## V2O5 [Cmmm]
PBE results
volume: 11.7 Å³/atom
experiment: V2O5 (Pmmn): volume 12.65 Å³/atom (diffraction)

## H2 La1 O4 Y1 [Pm]
MACE-MPA-0 (machine-learned potential) results
volume: 12.5 Å³/atom

## Ge1 Mg1 N2 [P2₁/c], +2% biaxial strain in the (010) plane
PBE results
volume: 13.3 Å³/atom

## ordered Hf₀.₅Zr₀.₅O₂ [P2₁/c]
PBE results
volume: 12.7 Å³/atom

## Li₃Co₃MnO₈ (lithium cobalt manganese oxide) [R3̄m]
PBE+U results
volume: 8.9 Å³/atom

## Rb₂NaFeF₅ (rubidium sodium iron fluoride) [P4/mbm]
PBE+U results
volume: 19.8 Å³/atom

## As2 In7 P5 [C2], C2 order with 43% unlike pairs
GFN1-xTB (tight binding) results
volume: 27.0 Å³/atom

## alpha-GeSe
rev-vdW-DF2 results
volume: 23.4 Å³/atom
experiment: volume 22.57 Å³/atom (diffraction)

## TaNbO₅ (tantalum niobium oxide) [Pm]
PET-OMat-S (machine-learned potential) results
volume: 14.3 Å³/atom

## Y₂Sc₅N₇ (yttrium scandium nitride) [R3̄m]
PBEsol results
volume: 12.1 Å³/atom

## O2 Si1 [Cc]
PET-OMAD-S (machine-learned potential) results
volume: 15.4 Å³/atom
experiment: volume 14.74 Å³/atom (diffraction)

## ordered InSe₀.₂₅S₀.₇₅ [Pm]
PBEsol results
volume: 23.7 Å³/atom

## Ge2 Hf1 O6 Sn1 [P4/mmm]
r2SCAN+rVV10 results
volume: 13.2 Å³/atom

## B2 RuAl [Pm3̄m], at 2.5 GPa
PBE results
volume: 13.4 Å³/atom
experiment: RuAl (Pm-3m) at ambient pressure: volume 13.39 Å³/atom (diffraction)

## ScCu₂GaO₄ (scandium copper gallium oxide) [P3̄m1], +3% biaxial strain in the (0001) plane
PBE results
volume: 12.8 Å³/atom

## C2 Si1 Ta1 [P3m1]
PBEsol results
volume: 12.2 Å³/atom